Calculated properties

Formula, Space group, System, expt., Method, Remark, Result
TlTiSbO6, P312, -, -, HSE06, -, computed min. direct gap 3.34 eV; computed band gap with SOC 3.05 eV; calculated density 7.13 g/cm3; energy above the convex hull of competing phases 31 meV/atom
monoclinic Cu2SiTe3, Cc, -, -, r²SCAN, -, formation energy per atom -0.11 eV atom⁻¹
chalcopyrite BeSnAs2, I-42d, -, -, r²SCAN, -, net magnetic moment μ 0.00 μB/atom
trigonal Co2Ga2Ge, P-3m1, -, -, r²SCAN, -, "line resistivity at 8 nm linewidth and 300 K (square cross-section, r2SCAN with any spin-orbit coupling correction) 21.1 μΩ·cm; τ_Drude (300 K, r2SCAN, SOC-corrected where applicable) 16.9 fs; phonon-limited resistivity at 77 K from the Ziman formula (r2SCAN, including any spin-orbit correction) 1.68 μΩ·cm; plasma frequency (r2SCAN, with any SOC correction) 4.75 eV; r2SCAN phonon-limited temperature coefficient of resistivity α at room temperature with any correction for spin-orbit coupling 0.372 % per K; electrical resistivity anisotropy ratio (max/min) 1.51"
orthorhombic Mn2SiB2, Cmmm, -, -, r²SCAN, -, calculated density 5.83 g/cm3; energy above the convex hull of competing phases 77 meV/atom; E_coh per atom 5.00 eV atom⁻¹; DOS(E_F) 0.17 per eV per atom
tetragonal MgBeSe2, I-42d, -, -, "derived from AMSET without the carriers' screening of phonons (r2SCAN's bands fitted to HSE06's, with spin-orbit coupling), and from the phonons' Boltzmann equation (r2SCAN+rVV10)", -, peak n-type ZT at 600 K with the lattice thermal conductivity scaled from 300 K 0.030
cubic Tb2V2O7, Fd-3m, -, -, r2SCAN+U, 4f moments left out, net magnetic moment μ 0.18 μB/atom
monoclinic Ba7Pd5, C2/m, -, -, PBEsol, -, electron-phonon-coupling-weighted log-average phonon energy 5.3 meV; λ⟨ω²⟩ 12 meV²
LiIn3P2S2, Fmm2, -, -, r²SCAN, -, computed band gap 1.40 eV
Cu2HgSiSeS3, Cm, (010) surface, -, r²SCAN, -, surface energy 0.49 J m⁻²
ScZr4Te8, C2/m, -, -, r²SCAN, -, net magnetic moment μ 0.00 μB/atom
tetragonal Ta2W3Re2, I4/mmm, spin-orbit: if heavy, -, "Ziman's formula (on r2SCAN's electron-phonon coupling, with PBEsol's spin-orbit correction)", -, r2SCAN phonon-limited temperature coefficient of resistivity α at room temperature with any correction for spin-orbit coupling 0.361 % per K
orthorhombic Y2NiAlGe5, Amm2, -, -, linear response in r2SCAN, -, electron-phonon coupling constant λ 0.62
CaCuIn2, Cmcm, -, volume = 22.09 Å³/atom (diffraction), r²SCAN, -, mean atomic volume 22.1 A^3/atom
monoclinic Ag2Ga2Te3S, C2, -, -, "strained cells' levels (r2SCAN, without spin-orbit coupling)", -, valence-band deformation potential 1.9 eV
cubic Ba3Bi5O12, Ia-3d, -, -, r²SCAN, -, mean atomic volume 18.6 A^3/atom
cubic Ba6ThO8, Fm-3m, -, -, harmonic phonons in HSE06 (as a correction to r2SCAN's), -, "average phonon frequency (HSE06) 189 cm^-1; HSE06 zero-point energy 35.2 meV/atom; lowest phonon frequency at zone-boundary wavevectors that double the primitive cell (HSE06, imaginary taken as negative) 30.5 cm^-1; highest HSE06 phonon frequency 540 cm^-1"
monoclinic LaSiTe3, P2_1/c, -, -, r²SCAN, -, "largest eigenvalue of κ_lat (r2SCAN, phonon BTE, T = 300 K) 0.99 W/(m·K)"
monoclinic Mg2Si2As3P, C2, -, -, r2SCANh, without LO-TO splitting, ω_max(Γ) 461 cm^-1
BiNiO(AsO4), P-1, "temperature: 300, mass of: Bi, mass: 65.0", -, "Boltzmann equation in r2SCAN+U, with Bi's mass set to 65", -, "average phonon linewidth-to-frequency ratio at room temperature from the r2SCAN+U Boltzmann transport equation with the mass of one element modified 1.95 %; relative coherence contribution to the lattice thermal conductivity at room temperature (BTE, r2SCAN+U, mass of one element modified) 5.52 %; relative contribution of four-phonon processes to the scattering of heat-carrying modes at room temperature, from the r²SCAN+U Boltzmann transport equation with the atomic mass of one element modified 5.3 %; mean free path above which phonons carry half of the heat at room temperature (Boltzmann transport equation, r²SCAN+U, altered mass for one element) 43.5 nm"
Ba3Ag2Au3, P-62m, -, -, r2SCAN+rVV10, -, formation energy per atom -0.56 eV atom⁻¹
monoclinic Na4Sr2SiAs4, Cc, -, -, HSE06, -, formation energy per atom -0.77 eV atom⁻¹
monoclinic Y4ZrN5, C2/m, spin-orbit: if heavy, -, anisotropic Eliashberg theory in r2SCAN, -, "anisotropic Eliashberg Tc with the r2SCAN functional (incl. SOC correction, if any) 0.2 K"
C15 ZrW2, -, (100) face, -, r²SCAN, -, surface energy 3.26 J m⁻²